DFT results

[r2SCAN] Na3Ca2OsO6 (C2/m): V/N = 12.6 Å³/atom
[r2SCAN] YMgAu2Al2 (P-3m1): V/N = 19.4 Å³/atom
[r2SCAN] CaLa2Al2 (Cmmm): V/N = 32.6 Å³/atom
[r2SCAN] K2MgHfS4 (P2/m): V/N = 22.9 Å³/atom
[r2SCAN+rVV10] C12H17NO7 (C2): V/N = 8.9 Å³/atom
[r2SCAN] Cr2NiB2 (Immm): V/N = 9.1 Å³/atom
[r2SCAN+U] YCrF6 (Fm-3m): V/N = 16.9 Å³/atom
[r2SCAN] CaCoIr (Imma): V/N = 16.9 Å³/atom
[r2SCAN+U] ZnMnP2O7 (P-1): V/N = 11.6 Å³/atom
[r2SCAN+rVV10] Cs2RbK3I6 (C2/m): V/N = 48.2 Å³/atom
[r2SCAN] Ni3Zn2Ga (P4/mmm): V/N = 11.7 Å³/atom
[r2SCAN] Y2Au3Ge (Pmm2): V/N = 21.2 Å³/atom
[r2SCAN] Ca7TaSi2N9 (P21/m): V/N = 14.0 Å³/atom
[r2SCAN] Mg4PdPtGe2 (P-6m2): V/N = 17.7 Å³/atom
[r2SCAN] Na4Ag3PbF12 (Im-3): V/N = 13.6 Å³/atom
[r2SCAN] Sc2Pd4ZnIn (R-3m): V/N = 16.6 Å³/atom
[r2SCAN+rVV10] Pb3SbCl3 (P21/m): V/N = 32.3 Å³/atom
[r2SCAN+rVV10] La4PS3 (I4/mmm): V/N = 25.8 Å³/atom
[r2SCAN] Ru4InSb12 (Im-3): V/N = 24.1 Å³/atom
[r2SCAN+U] Sr2HoCu2GaO7 (Ima2): V/N = 12.9 Å³/atom
[r2SCAN] Ca8PtIn2 (C2/m): V/N = 31.6 Å³/atom
[r2SCAN+U] Li5Ni3Sn2O10 (P-1): V/N = 9.4 Å³/atom
[r2SCAN+rVV10] LaMg3Bi3 (R-3): V/N = 32.2 Å³/atom
[r2SCAN] Mg2Ir3Zn3 (Amm2): V/N = 14.9 Å³/atom
[r2SCAN] ZrPdCuAl (P63mc): V/N = 16.3 Å³/atom
[r2SCAN+rVV10] Ba5P3H (P63/mcm): V/N = 30.4 Å³/atom
[r2SCAN] RbBa2OsO5 (Immm): V/N = 17.1 Å³/atom
[r2SCAN+U] Sr2MnGaO5 (Fmmm): V/N = 13.4 Å³/atom; vs experimental value: Sr2MnGaO5 (Ima2): volume 13.32 Å³/atom (diffraction)
[r2SCAN] CaPd2Al (Pmmn): V/N = 20.0 Å³/atom
[r2SCAN] Pt2Ga13 (P-1): V/N = 18.1 Å³/atom
[r2SCAN+rVV10] NbVS4 (Pm): V/N = 18.8 Å³/atom
[r2SCAN+rVV10] Tl4Np3PuTe8 (R-3m): V/N = 35.7 Å³/atom